According to OFR2, Hf₂V₃Rh (space group R-3m) has a formation enthalpy of -0.37 eV per atom.
At the rSCAN level, CoS (space group P6₃/mmc) shows a mean density of states in a window of roughly ±0.4 eV centred on E_F of 0.963 states/eV per atom.
At the hybrid DFT (HSE06) level, Mg₃Sn₄GeO₈ (space group Pm) (pressure: 6 GPa) shows a calculated band gap of 0.98 eV.
According to DFT (r2SCAN), NiCuAl₄ (space group C2/m) has a mean Ni-site bond distance (CN = 10) of 2.641 angstrom.
At the DFT-PBEsol level, Zr₂Nb₃CrN₆ (space group P3m1) (spin polarization neglected) shows a mean density of states in a window of roughly ±0.4 eV centred on E_F of 0.493 states/eV per atom.
At the HSE06+D3 level, AlSCl (space group R3m) (uniaxial ε_[11-20] = +1.6%, ε_⊥ = 0) shows a calculated E_g^dir of 5.068 eV, a median photon energy hν for optical transitions of 9.358 eV, a strain energy E_s of 1.630 meV per atom and a σ (uniaxial, tension positive) of 1.384 GPa.
At the hybrid DFT (HSE06) level, Ba2PtNi3 (space group R-3m) shows a mean density of states in a window of roughly ±0.2 eV centred on E_F of 0.123 states/eV per atom.
According to MACE-MPA-0 (machine-learned potential), GaAlAs2 (space group P3m1) has a cell volume per atom of 23.6 Å³/atom.
According to rev-vdW-DF2, Bi₄As₂Se₃ (space group P-3m1) (-1.5% [1-100] uniaxial strain) (remark: doubtful: the gap is so narrow that the bands may be crossed or inverted) has a calculated band gap of 0.10 eV.
At the PBEsol+SOC level, B2 CoSi (-0.5% [111] uniaxial strain) shows a magnetic moment per atom of 0.24 μB per atom.
At the TASK level, BaMgAg₂V₂O₈ (space group P-3) (+1.6% [0001] uniaxial strain) shows a calculated band gap of 3.57 eV.
At the PET-OMat-S (machine-learned potential) level, Ca2LiGa3Al4 (space group P-4m2) shows a cell volume per atom of 20.3 Å³/atom.
According to DFT (LDA), TiCo₂CuAlGa (space group Pmm2) (Pmm2-ordered, unlike-pair fraction 0%) has a calculated band gap of 0.00 eV.
As measured, C6H8N2O4 (P21/c) has a volume of 10.07 Å³/atom (296 K, diffraction). At the rVV10 level, C6H8N2O4 (space group P21/c) shows a cell volume per atom of 9.8 Å³/atom.
At the DFT (r2SCAN) level, HfIr₅Al₄ (space group P4/mmm) (+1.5% [001] uniaxial strain) shows a calculated band gap of 0.00 eV.
At the DFT-PBEsol level, Mg₂PtPd₃ (space group Cmmm) ((001) plane strained biaxially by +2.25%) shows a mean density of states in a window of roughly ±0.2 eV centred on E_F of 0.430 states/eV per atom, a strain energy E_s of 4.306 meV per atom and a half-trace of the in-plane stress tensor (compression negative) of 2.024 GPa.
According to CHGNet 0.3.0 (machine-learned potential), Ti2NiF9 (space group P-3m1) has a C44 of 58.71 GPa, a ν_H of 0.339, a longitudinal acoustic velocity (polycrystalline average) of 6.739 km/s, a transverse sound velocity v_t of the polycrystalline aggregate of 3.327 km/s and a Θ_D (elastic) of 449.4 K.
At the DFT (LDA) level, Nb2W4C3N3 (space group P3m1) shows a calculated band gap of 0.00 eV.
At the r2SCAN+rVV10 level, BaYCo₄P₄ (space group P4/mmm) (pressure: 3 GPa) shows a calculated band gap of 0.00 eV.
According to DFT (r2SCAN), NiCoAl₄ (space group P3m1) (remark: doubtful) has a mean density of states in a window of roughly ±0.2 eV centred on E_F of 0.436 states/eV per atom.
According to SevenNet-0 (machine-learned potential), Bi₂LaAlO₆ (space group P4/mmm) has a wavenumber of the lowest-lying optical phonon at the Brillouin zone centre (negative if imaginary) of -303.0 cm⁻¹.
At the r2SCAN+D3(BJ) level, Hf2N2BrI (space group Pmm2) shows a bulk modulus K of 45 GPa.
According to vdW-DF-cx, BaSrRhH₅ (space group Imm2) (+1.2% [100] uniaxial strain) has a calculated band gap of 0.55 eV.
At the DFT-PBEsol level, Mn₂NiAl₃ (space group P4/mmm) shows a bulk modulus K of 149 GPa.
At the DFT (r2SCAN) level, Sr12Si3GeO4 (space group Pm) shows a hole effective mass (harmonic mean over directions) of 0.205 m_0.
At the hybrid DFT (HSE06) level, Rb₂PbSe₂ (space group Ibam) (fixed Rb₂PbTe₂ cell) shows a calculated E_g^dir of 2.127 eV and a hole effective mass (harmonic mean over directions) of 2.339 m_0.
According to DFT (LDA), Y₂ScZn₆Al₆ (space group Fmmm) (-1.2% [001] uniaxial strain) has a calculated band gap of 0.00 eV.
At the DFT-PBEsol level, LuV₄Cu₃O₁₂ (space group Im-3) shows a magnetic moment per atom of 0.03 μB per atom.
At the PET-OMat-S (machine-learned potential) level, PdNiIn₂Bi (space group P3m1) shows a G_Hill of 18.31 GPa, a modulus of elasticity (Hill average) of 50.68 GPa, a C11 of 107.0 GPa, a C12 of 65.73 GPa, a C13 of 63.35 GPa and a C33 of 74.64 GPa.
According to DFT-PBEsol, HfFeCoIn (space group F-43m) (fixed TiFeCoIn cell) has a wavenumber of the lowest-lying optical phonon at the Brillouin zone centre (negative if imaginary) of 196.2 cm⁻¹.
Experimentally, AgInSe2 (I-42d) has a volume of 27.00 Å³/atom (diffraction). According to rSCAN, chalcopyrite AgInSe₂ has a cell volume per atom of 28.0 Å³/atom.
According to MS-B86bl, Al₅N₃As₂ (space group I4/mmm) has a spectral reflectance at 589 nm of 29.31 %, an imaginary part of the refractive index at 589 nm of 0.944 and a refractive index at 193 nm of 1.717.